ZnSc2S4 thiospinel: theory against experiment

### Lattice constant a
| source | value | notes |
|---|---|---|
| r2SCAN+D3 | 10.44 Å | calculated |
| HSE06 hybrid DFT | 10.51 Å | calculated |
| HSEsol | 10.41 Å | calculated |
| PBE+D3 | 10.41 Å | calculated |
| r2SCAN meta-GGA | 10.49 Å | calculated |
| PBE0 | 10.5 Å | calculated |
| DFT (PBEsol) | 10.39 Å | calculated |
| DFT (PBE) | 10.54 Å | calculated |
| optB86b-vdW | 10.46 Å | calculated |
| HSE06+D3 | 10.38 Å | calculated |
| BLYP | 10.7 Å | calculated |
| RPBE | 10.66 Å | calculated |
| DFT-LDA | 10.29 Å | calculated |
| MS2 | 10.48 Å | calculated |
| lab | 10.483 Å | spinel |

### Band gap
| source | value | notes |
|---|---|---|
| DFT (PBEsol) | 0.38 eV | calculated |
| mBJ | 1.68 eV | calculated |
| r2SCAN0, on the r2SCAN structure | 2.51 eV | calculated |
| PBEsol-1/2, on the r2SCAN structure | 1.87 eV | calculated |
| vdW-DF-cx | 0.47 eV | calculated |
| vdW-DF2 | 0.70 eV | calculated |
| DD-RSH-CAM with spin-orbit coupling, on the r2SCAN structure | 2.00 eV | calculated |
| GW (G₀W₀@r2SCAN) | 2.05 eV | calculated |
| B3LYP, on the r2SCAN structure | 1.94 eV | calculated |
| TASK | 1.49 eV | calculated |
| HSE06 hybrid DFT | 1.57 eV | calculated |
| r2SCAN0 | 2.52 eV | calculated |
| r2SCAN+D4 | 0.91 eV | calculated |
| DD-r2SCANH with spin-orbit coupling | 1.82 eV | calculated |
| lab | 2.07 eV | powder, diffuse reflectance |